DFT results

Compound  Symmetry  Case  Method  Result  experiment
C₈H₆BrN₃O₂  P-1, No. 2  -  rVV10  volume 10.6 Å³ per atom  volume 11.27 Å³/atom (298 K, diffraction)
AuGaGeSe4  I-4  -  PBEsol  bulk modulus 39 GPa  -
K2Pb2AsP  R3m  -  SevenNet-l3i5 (machine-learned potential)  Hill shear modulus 7.17 GPa; VRH Young's modulus 19.10 GPa; elastic tensor component C11 38.77 GPa; elastic tensor component C12 16.09 GPa; elastic tensor component C13 10.40 GPa; elastic tensor component C33 24.84 GPa  -
Ba₂IrPtSe₆  Fm-3m, No. 225  -  BLYP  formation energy from the elements -0.74 eV atom⁻¹  -
Zr₂NiAu  Pmc2₁, No. 26  -  HSE06  computed band gap 0.00 eV  -
Lu₂SeO₅  Aem2, No. 39  -  HSE06+D3(BJ)  computed direct gap E_g,dir 4.542 eV  -
SnSi₅N₈  Pm, No. 6  +6.75% shear strain between [010] and [001]  LAK  strong-absorption edge at α = 10 × 10⁴ cm⁻¹ 5.330 eV; reflectance (589 nm) 11.55 %; index of refraction at 589 nm 2.030; extinction coefficient κ (λ = 589 nm) 0.000; index of refraction at 193 nm 2.447; extinction coefficient κ (λ = 193 nm) 0.355  -
Tl4HClBr2  P2/m  -  vdW-DF-C09  transverse sound velocity v_t of the polycrystalline aggregate 1.020 km/s; Debye temperature Θ_D from the average sound velocity 109.1 K  -
W₂TiMoS₈  P3m1, No. 156  +1.6% biaxial strain in the (0001) plane  rev-vdW-DF2  ΔE vs. the undeformed cell 7.446 meV atom⁻¹; mean biaxial stress (tension positive) 3.990 GPa  -
CaP₂O₄  I4/mmm, No. 139  -  TASK  computed direct gap E_g,dir 1.681 eV  -
BaTa₂S₆  C2/m, No. 12  +2% biaxial strain in the (100) plane  r2SCAN  volume 27.8 Å³ per atom  -
Hf5MoIr4  P4/mmm  -  r2SCAN  formation energy from the elements -0.83 eV atom⁻¹  -